{"compound": "AgIn2", "space_group": "Fm-3m", "method": "DFT (r2SCAN)", "calculated density [g cm⁻³]": 7.733, "mean nearest-neighbour distance [Å]": 2.866, "a [Å]": 6.618, "⟨d⟩ from the Ag site to its 8 NNs [Å]": 2.866}
{"compound": "hafnia (HfO2)", "space_group": "C2/m", "method": "hybrid DFT (HSE06)", "calculated Eg (direct) [eV]": 6.899, "observed": "HfO2 (monoclinic, P21/c): smallest direct gap = 5.61 eV (powder, 300 K, diffuse reflectance)"}
{"compound": "AgAl5", "space_group": "P4/mmm", "method": "LDA (VWN)", "DOS within ~0.2 eV of EF [states/eV per atom]": 0.373}
{"compound": "BaSrNb2O6", "space_group": "Fm-3m", "system": "at 7.5 GPa", "method": "DFT (r2SCAN)", "a [Å]": 8.039, "calculated density [g cm⁻³]": 6.478, "mean nearest-neighbour distance [Å]": 2.176, "minimum first-shell distance around Ba [Å]": 2.842, "maximum first-shell bond length around barium [Å]": 2.842, "ΔV/V [%]": -3.622}
{"compound": "Li2TeIBr5", "space_group": "Cm", "method": "MACE-MPA-0+D3(BJ) (machine-learned potential)", "bulk modulus [GPa]": 16}
{"compound": "Mg2SiTe4", "space_group": "I-42m", "method": "DFT (PBEsol)", "lowest ω_opt(Γ) (< 0 if imaginary) [1/cm]": 42.70, "mean clamped-ion dielectric constant": 6.780, "isotropic average of the lattice thermal conductivity tensor at 300 K [W/m·K]": 1.672, "κ_lat ⊥ c at 300 K [W/m·K]": 1.518, "κph ∥ c at 300 K [W/m·K]": 1.978, "lattice thermal conductivity (κxx + κyy + κzz)/3 at 300 K with one isotope per element [W/m·K]": 1.693}
{"compound": "Sn2TiSe6", "space_group": "R-3", "method": "r2SCAN+D3(BJ)", "calculated energy gap [eV]": 0.00}
{"compound": "Li2TlAsBr6", "space_group": "R-3", "method": "hybrid DFT (HSE06)", "remark": "without LO-TO splitting", "highest phonon wavenumber at q = 0 (without LO–TO splitting) [1/cm]": 275}
{"compound": "Ti2Nb2VN5", "space_group": "P3m1", "method": "PET-OMAD-S (machine-learned potential)", "E_f [eV per atom]": -1.47}
{"compound": "TaV3CN3", "space_group": "P4mm", "method": "PET-OMat-S (machine-learned potential)", "mean atomic volume [Å^3/atom]": 9.5}
{"compound": "AgZn2GaS4", "space_group": "I-42m", "method": "DFT (PBEsol)", "hole conductivity effective mass (directional harmonic mean) [m_e]": 0.444, "G_VRH [GPa]": 28.24, "aggregate Young's modulus Y (VRH) [GPa]": 75.41, "single-crystal elastic constant C11 [GPa]": 100.6, "single-crystal elastic constant C12 [GPa]": 65.25}
{"compound": "AuIrO2", "space_group": "P63/mmc", "method": "hybrid DFT (HSE06)", "calculated Eg (direct) [eV]": 2.769}